At the r²SCAN level, tetragonal Ag₂MgSiO₄ (space group I4̄) (at 4 GPa) shows a volume of 13 Å³ per atom.
At the PET-OMat-S+D3(BJ) (machine-learned potential) level, kyanite (Al2SiO5) (space group P-1) shows a volume of 9 Å³ per atom. As measured, Al2SiO5 (P-1) has a volume of 9.17 Å³/atom (298 K, diffraction).
At the r²SCAN level, trigonal Ta₂Ru₇Co (space group P3m1) shows a volume of 14 Å³ per atom.
According to r²SCAN, Cs2MnCl4 (space group I4/mmm) (remark: not the ground state) has a volume of 32 Å³ per atom.
According to GGA-PBEsol, Ag3VS3Te (space group R3m) has a volume of 26 Å³ per atom.
According to GGA-PBEsol, monoclinic K₂PbSnGeTe₄ (space group Cm) has a volume of 33 Å³ per atom.
At the PBEsol+D3 level, ilmenite-type zinc tin trioxide (-1% uniaxial strain along [0001]) shows a volume of 11 Å³ per atom.
At the rVV10 level, trigonal V₂Pt₂Se₅Te₃ (space group P3m1) shows a volume of 24 Å³ per atom.
According to BEEF-vdW, α-lead(IV) oxide (-2.4% uniaxial strain along [100]) has a volume of 15 Å³ per atom. Measurements on unstrained PbO2 (Pbcn) find a volume of 13.49 Å³/atom (diffraction).
At the PET-MAD-S 1.6 (machine-learned potential) level, orthorhombic Ti₂NbNi₃Cu₃Al₃ (space group Imm2) (at 5 GPa) shows a volume of 13 Å³ per atom.
According to GGA-PBEsol, tetragonal Pb₃CdSe₄ (space group I4/mmm) (at 2 GPa) has a volume of 26 Å³ per atom.
According to r²SCAN, trigonal W₂RuCo₂Si₄ (space group P3m1) has a volume of 14 Å³ per atom.